DFT results

| Compound | Symmetry | Case | Functional | Remark | Result | expt. |
|---|---|---|---|---|---|---|
| GaAl2N3 | Imm2, #44 | biaxially strained by +2% in the (001) plane | PBEsol | - | atomic volume 10.9 Å³ per atom | - |
| D022 MoNi3 | I4/mmm | - | SevenNet-0 (machine-learned potential) | - | atomic volume 11.9 Å³ per atom | MoNi3 (Pmmn): volume = 11.90 Å³/atom (diffraction) |
| ZrTiPd2Cu2Al2 | P-4m2, #115 | - | PBEsol | - | atomic volume 14.8 Å³ per atom | - |
| Hf2TiS2Se4 | C2/m | - | rVV10 | - | atomic volume 23.8 Å³ per atom | - |
| In4NSbAs2 | Pm, #6 | - | vdW-DF-cx | - | atomic volume 26.6 Å³ per atom | - |
| LaYSn2 | Amm2 | - | LAK | - | atomic volume 31.3 Å³ per atom | - |
| ordered Hg0.2Zn0.8Te | I-4m2, #119 | - | TM | - | calculated band-gap energy 1.03 eV | - |
| HfSnPt2Se8 | P2/m, #10 | -2.4% [100] uniaxial strain | TASK | - | calculated band-gap energy 0.77 eV | - |
| Cs2ZrBr5Cl | Cm | - | PBEsol | - | calculated band-gap energy 2.77 eV | - |
| MgCd3STe3 | R3m, #160 | - | PBEsol+U | - | effective mass of electrons 0.09 m_e | - |
| WGe | P4/nmm, #129 | - | vdW-DF3-opt2 | - | D(E) averaged from about 0.2 eV below to about 0.2 eV above EF 0.202 states/eV per atom; mean Fermi velocity ⟨vF⟩ 4.411 10⁵ m/s | - |
| LaScInN3 | Imm2, #44 | - | r2SCAN+rVV10 | - | atomic volume 14.6 Å³ per atom | - |
| monoclinic Cu2SiS3 | Cc, #9 | +3.6% [001] uniaxial strain | vdW-DF3-opt1 | - | atomic volume 17.5 Å³ per atom | - |
| MgZn3Sn4As8 | P1 | - | r²SCAN | without LO-TO splitting | highest phonon wavenumber at q = 0 (without LO–TO splitting) 305 cm-1 | - |
| CN2OS2 | P212121 | - | HSE06+D3(BJ) | without LO-TO splitting | highest phonon wavenumber at q = 0 (without LO–TO splitting) 2283 cm-1 | - |
| CuIn5S4Se4 | P-42m, #111 | - | MS2 | doubtful: it includes the strain energy of another functional's geometry | formation energy -0.54 eV per atom | - |